1. CsCoAmS3 in Cmcm: r2SCAN+rVV10 calculated energy band gap 0.0 eV
2. AuGeP in C2, no. 5: HSE06 calculated energy band gap 0.6 eV
3. In₂SrAs in Amm2, no. 38: r2SCAN+rVV10 calculated energy band gap 0.0 eV
4. BiPd₂As in R3̄m, no. 166: HSE06 calculated energy band gap 0.0 eV
5. C₁₀H₇FN₂O₂ in P2₁, no. 4: HSE06 calculated energy band gap 3.2 eV
6. Ru₂Cd₂O₇ in Fd3̄m, no. 227: HSE06 calculated energy band gap 1.5 eV
7. NpMg₂CaO₆ in R3, no. 146: HSE06 calculated energy band gap 4.1 eV
8. PaHo₃Tl₃S₈ in R3̄m, no. 166: HSE06 (remark: 4f levels left out) calculated energy band gap 1.9 eV
9. ordered Sr₀.₅Ca₀.₅Zn in Pmc2₁, no. 26: r²SCAN calculated energy band gap 0.0 eV
10. U₃CeTl₂O₁₂ in R3̄m, no. 166: HSE06 calculated energy band gap 3.5 eV
11. Hf₃CBi in Cmcm, no. 63: r²SCAN calculated energy band gap 0.0 eV
12. ordered ScIn₀.₂₅Al₀.₇₅ in Pmma, no. 51: r²SCAN calculated energy band gap 0.0 eV
13. RuYb₂H₆ in Fm3̄m, no. 225: HSE06 calculated energy band gap 1.6 eV
14. RuFeO₄ in I4₁md, no. 109: HSE06 calculated energy band gap 1.5 eV
15. CsLiPaS3 in Cmcm: HSE06 calculated energy band gap 2.3 eV
16. UGeO₄ in I4₁/amd, no. 141: HSE06 calculated energy band gap 3.1 eV
17. AlTiVO6 in P42nm: HSE06 calculated energy band gap 2.4 eV
18. Sn₂MnF₁₁ in C2, no. 5: HSE06 calculated energy band gap 2.9 eV
19. In₃Ni₁₂Sb in P4/mmm, no. 123: r²SCAN calculated energy band gap 0.0 eV
20. HfSc₃Tl₃S₈ in R3̄m, no. 166: r²SCAN calculated energy band gap 1.2 eV
21. Fr₂PCl₇ in Fm3̄m, no. 225: HSE06 calculated energy band gap 1.9 eV
22. ScGe2 in Cmcm: r²SCAN calculated energy band gap 0.0 eV; vs experimental value: band gap 0 eV (a metal, no gap)
23. tetragonal Ru₂Si₃: HSE06 calculated energy band gap 0.9 eV; vs experimental value: band gap 0.44 eV (tetragonal, high-temperature phase, above 1200 K, high-temperature resistivity)
24. Al₂MnGe in Cmcm, no. 63: r²SCAN calculated energy band gap 0.0 eV